Simulation summary

r²SCAN predicts that BeCdSSe in No. 25 has a density of 4.616 g cm⁻³, a mean distance to the closest neighbouring atom of 2.292 Å, a lattice constant a of 3.776 Å, a b-axis lattice constant of 3.856 Å, a unit cell dimension c of 5.744 Å and a ⟨d_NN⟩ (Be site, 4-fold coordination) of 2.228 Å.
WC gives MnCoPtNi in No. 47 a density of states within about 0.2 eV of the Fermi energy of 1.280 states/eV per atom, a Fermi-surface average of v_F of 2.591 10⁵ m/s, a spin polarization near the Fermi level of -10.11 % and a highest spin magnetic moment among all atomic sites of 3.237 μ_B.
SevenNet-0+D3(BJ) (machine-learned potential) gives Rb2La2SSe3 in P3m1 an elastic stiffness constant C44 of 18.91 GPa, a Poisson's ratio (Voigt–Reuss–Hill average) of 0.292, a v_L (polycrystal) of 3.600 km/s, a transverse wave speed c_T in a polycrystalline solid of 1.950 km/s and a Debye temperature from elastic constants of 203.2 K.
r²SCAN+D3(BJ) gives C2HgN2S2 in No. 12 (at 1.5 GPa) a minimum optical phonon frequency ω_min at the Γ point (imaginary modes negative) of 28.90 cm⁻¹.
vdW-DF-C09 predicts that PbMnF6 in R-3m has a total magnetic moment per atom of 0.4 μB/atom.
PBEsol predicts that MgRhZn in No. 189 has an elastic stiffness constant C33 of 137.2 GPa, an elastic stiffness constant C44 of 36.41 GPa, a Poisson's ratio (Voigt–Reuss–Hill average) of 0.393, a v_L (polycrystal) of 4.644 km/s, a transverse wave speed c_T in a polycrystalline solid of 1.948 km/s and a Debye temperature from elastic constants of 261.8 K.
r²SCAN gives RbCsSc2S4 in P-6m2 a static dielectric constant of 13.
WC gives YZn2Ge in No. 123 (+2.4% biaxial strain in the (001) plane, other dimensions held) a density of states within about 0.2 eV of the Fermi energy of 0.321 states/eV per atom and a Fermi-surface average of v_F of 8.523 10⁵ m/s.
HSE06 gives Ag2NiO2 in No. 166 (remark: doubtful: it relaxed to a cell whose proportions differ from the given one's by over 8%) a total magnetic moment per atom of 0.3 μB/atom.
HSE06 gives ZrMoSi in No. 189 (remark: doubtful: it includes the strain energy of another functional's geometry) a formation energy from the elements of -0.7 eV/atom.
WC predicts that KScTe2 in No. 166 has a formation energy from the elements of -1.3 eV/atom.
PBEsol+D3(BJ) predicts that AlGaPSb in Pmc21 has a hole eff. mass (directional harmonic avg.) of 0.220 m_0, a maximum phonon frequency at Γ (simulation cell) of 449.5 cm⁻¹ and an energy relative to the composition-weighted average of Al2PSb and Ga2PSb in their Pmc21 forms of 5.313 meV/atom.
PBEsol gives ordered GeS0.25Se0.75 in No. 166 a volume of 21 Å^3/atom.
PBEsol gives CaZn2P2 in No. 164 (-1.5% biaxial strain in the (0001) plane) a lattice constant a of 3.927 Å, a unit cell dimension c of 6.790 Å, a density of 4.264 g cm⁻³, a mean distance to the closest neighbouring atom of 2.481 Å, a minimum distance from Zn to its nearest neighbors of 2.381 Å and a distance from zinc to the furthest atom in its first coordination sphere of 2.511 Å. Measurements on unstrained CaZn2P2 (trigonal P-3m1 Zintl phase) find a = 4.038, c = 6.836 Å (powder X-ray diffraction refinement).
HSE06 predicts that ZrAg5O3 in No. 157 has a calculated band gap of 0.0 eV.
BEEF-vdW predicts that Sc2ZrN3 in No. 71 has a formation energy from the elements of -1.9 eV/atom.